According to DFT (PBEsol), RuAl2 (space group I4/mmm) (+1% biaxial strain in the (001) plane) (remark: without LO-TO splitting) has a maximum zone-center phonon frequency (no LO-TO splitting) of 449 1/cm. According to DFT (r2SCAN), PtCoSi (space group F-43m) has a volume of 14 Å3/atom. At the MACE-MPA-0 (machine-learned potential) level, SrZn2Sb2 (space group P-3m1, no. 164) shows a volume of 28 Å3/atom. As measured, it has a volume of 27.06 Å³/atom (diffraction). At the MS2 level, AgBi2S3Br (space group P2_1/m, no. 11) (uniaxially strained by +1.2% along [100]) (remark: doubtful) shows a directionally averaged hole effective mass (harmonic mean) of 0.511 m_0. At the mBJ level, K2NiF4-type Sr2SnO4 (space group I4/mmm, no. 139) (under biaxial strain of +1.6% in the (110) plane, other dimensions fixed) shows a me* of 0.44 m_0. At the DFT (r2SCAN) level, Ta3NbN4O4 (space group Cm, no. 8) (biaxially strained by -3% in the (100) plane) shows a volume of 13 Å3/atom. At the DFT (PBEsol) level, a 2D sheet of NbSe2 (strained +3.6% along both in-plane axes) shows a theoretical band gap of 0.0 eV. At the DFT (PBE) level, Ni2H (space group R-3m, no. 166) (in the ferromagnetic phase) shows a formation energy per atom of 0.0 eV/atom. Experiment gives NiH0.5 (alloy) a formation enthalpy of -2.2 kJ/mol (298 K, calorimetry). According to DFT (PBE), Ni2Cu (space group P-3m1, no. 164) (remark: doubtful: it includes the strain energy of another functional's geometry) has a formation energy per atom of 0.1 eV/atom. At the PET-OMat-S (machine-learned potential) level, ordered Sn0.2Si0.8C (space group R3m, no. 160) (remark: without LO-TO splitting) shows a maximum zone-center phonon frequency (no LO-TO splitting) of 909 1/cm. At the SevenNet-0+D3(BJ) (machine-learned potential) level, TaAs (space group I4_1md, no. 109) (biaxially strained by -2.25% in the (001) plane) (remark: without LO-TO splitting) shows a maximum zone-center phonon frequency (no LO-TO splitting) of 241 1/cm. When unstrained TaAs (non-centrosymmetric body-centred tetragonal, I41md) is measured, the highest zone-centre phonon is 260.9 cm⁻¹ (single crystal, 300 K, polarized Raman scattering). At the MACE-MPA-0 (machine-learned potential) level, YGaO3 (space group R-3) (R-3 order with 43% unlike pairs) shows a volume of 13 Å3/atom. At the DFT (PBE) level, In2GaAlP4 (space group Pm, no. 6) shows a formation energy per atom of -0.4 eV/atom. According to PET-OMat-S (machine-learned potential), Fe2PtNi5 (space group Pmmm, no. 47) has a compression modulus of 173 GPa. At the r2SCAN+rVV10 level, Na2PdI6 (space group I4/mmm, no. 139) shows a formation energy per atom of -0.9 eV/atom. According to SevenNet-0 (machine-learned potential), NiCuAl2 (space group P4/mmm, no. 123) (remark: doubtful: it relaxed to a cell whose proportions differ from the given one's by over 8%) has a compression modulus of 151 GPa. According to MACE-MPA-0 (machine-learned potential), LiBiO3 (space group C2/m) (remark: without LO-TO splitting) has a maximum zone-center phonon frequency (no LO-TO splitting) of 572 1/cm. At the PET-MAD-S 1.6 (machine-learned potential) level, Sn3GeO8 (space group Immm) (+1.5% uniaxial strain along [010]) shows a volume of 12 Å3/atom. According to PBE0@PBE, Ge2Si (space group P3m1, no. 156) has a theoretical band gap of 1.7 eV. At the PET-OMat-S (machine-learned potential) level, SbAuNiSn (space group P3m1, no. 156) shows a volume of 20 Å3/atom. According to PET-OMat-S (machine-learned potential), ordered Ge0.75Si0.25 (space group R3m, no. 160) ([0001], [11-20] shear strain component = +3.6%) has a minimum optical phonon frequency ω_min at the Γ point (imaginary modes negative) of 64.68 1/cm. According to MACE-MPA-0 (machine-learned potential), In3B3P5As (space group P3m1) (+1% uniaxial strain along [0001]) has a strain energy Es of 0.725 meV/atom and an axial stress under uniaxial loading (tensile positive) of 1.209 GPa. At the DFT (PBEsol) level, Ni3Fe4 (space group C2/m, no. 12) shows a crystallographic density Dx of 8.581 g cm⁻³, a mean NN distance of 2.385 Å, a unit-cell parameter a of 12.31 Å, a unit-cell edge length b of 2.410 Å, a cell parameter along the c axis of 5.878 Å and a lattice parameter β (conventional cell) of 117.5 °. According to DFT (LDA), TaVS5 (space group Pm, no. 6) (at 9 GPa) has a volume of 16 Å3/atom. At the PET-MAD-S 1.6 (machine-learned potential) level, InGa2AlAs4 (space group Pm, no. 6) (uniaxially strained by +2.4% along [010]) shows a strain energy Es of 4.074 meV/atom and an axial stress under uniaxial loading (tensile positive) of 2.221 GPa. According to RPBE+D3, CdTe (space group P6_3/mmc, no. 194) (remark: doubtful: it includes the strain energy of another functional's geometry) has a total energy per atom referenced to the wurtzite (B4) structure of 77.18 meV/atom. At the DFT (PBEsol) level, In3Ag5O4 (space group Pm, no. 6) (remark: doubtful: it includes the strain energy of another functional's geometry) shows a formation energy per atom of -0.3 eV/atom. At the DFT (PBE) level, ordered Zr0.5Ti0.5Si (space group Pmmn, no. 59) (at 8 GPa) shows a density of states within about 0.2 eV of the Fermi energy of 0.371 states/eV per atom. At the RPBE level, Ge2BC2 (space group I4/mmm, no. 139) shows a density of states within about 0.2 eV of the Fermi energy of 0.162 states/eV per atom. At the WC level, TaO2 (space group I4_1/amd, no. 141) (at 6 GPa) shows a density of states within about 0.2 eV of the Fermi energy of 0.211 states/eV per atom. According to DFT (PBEsol), RuNiAl2 (space group P4/mmm, no. 123) (biaxially strained by +2% in the (110) plane) has a density of states within about 0.2 eV of the Fermi energy of 0.359 states/eV per atom, an average Fermi velocity of 5.196 10⁵ m/s, a strain energy Es of 11.50 meV/atom and an average of the two in-plane principal stresses (tension taken as positive) of 7.340 GPa. At the RPBE level, ScGa2BP4 (space group Pm, no. 6) shows a theoretical direct gap Eg,dir of 0.982 eV.